{"formula": "α-Na2MoO4", "case": "-1% strain applied along the [001] axis", "xc": "rev-vdW-DF2", "remark": "doubtful", "conduction-band effective mass [m_e]": 4.51}
{"formula": "Pb4SSe2Te", "sg": "R3m", "case": "-0.5% biaxial strain in the (0001) plane", "xc": "PBE", "conduction-band effective mass [m_e]": 0.14}
{"formula": "cubic SrTiO3", "case": "-1.2% strain applied along the [110] axis", "xc": "r2SCAN", "conduction-band effective mass [m_e]": 0.60, "measured": "SrTiO3 (Pm-3m): electron mass 1.5 mₑ (a cyclotron mass, at a low temperature, by quantum oscillations, on electron-doped single crystals)"}
{"formula": "Hf3SnS8", "sg": "I-42m", "xc": "PBEsol", "conduction-band effective mass [m_e]": 0.54}
{"formula": "Mg6S3SeTe2", "sg": "Pmm2, no. 25", "xc": "LDA", "conduction-band effective mass [m_e]": 0.20}
{"formula": "Cs6Se2ICl", "sg": "P-6m2, no. 187", "xc": "LDA", "conduction-band effective mass [m_e]": 0.33}
{"formula": "Pb2ZrTiO6", "sg": "P4mm, no. 99", "case": "(001) in-plane biaxial strain of +2.4%, no out-of-plane cell relaxation", "xc": "PBEsol", "remark": "doubtful", "conduction-band effective mass [m_e]": 0.90}
{"formula": "Al5BN6", "sg": "P3m1, no. 156", "case": "pressure: 7.5 GPa", "xc": "r2SCAN+rVV10", "conduction-band effective mass [m_e]": 0.38}
{"formula": "PbGeO2", "case": "sheet", "xc": "PBE", "conduction-band effective mass [m_e]": 0.75}
{"formula": "CsNaF2", "sg": "R-3m, no. 166", "xc": "PBE+D3(BJ)", "conduction-band effective mass [m_e]": 0.43}
{"formula": "Al4P3As", "sg": "Amm2, no. 38", "case": "-1.2% strain applied along the [010] axis", "xc": "r2SCAN", "conduction-band effective mass [m_e]": 0.31}
{"formula": "β-Si3N4", "case": "pressure: 15 GPa", "xc": "rSCAN", "conduction-band effective mass [m_e]": 0.49, "measured": "Si3N4 (amorphous): electron mass 0.5 m_e (film, approximate value)"}
{"formula": "Mo4Se7S", "case": "sheet, +1% biaxial strain in its plane", "xc": "PBE", "conduction-band effective mass [m_e]": 0.52}
{"formula": "TiRuO3", "sg": "R3c, no. 161", "xc": "LDA", "remark": "doubtful: the gap is so narrow that the bands may be inverted", "conduction-band effective mass [m_e]": 0.71}
{"formula": "MgAl2H8", "case": "sheet", "xc": "PBEsol", "conduction-band effective mass [m_e]": 0.40}
{"formula": "cubic CsCdBr3", "xc": "PBEsol", "conduction-band effective mass [m_e]": 0.14}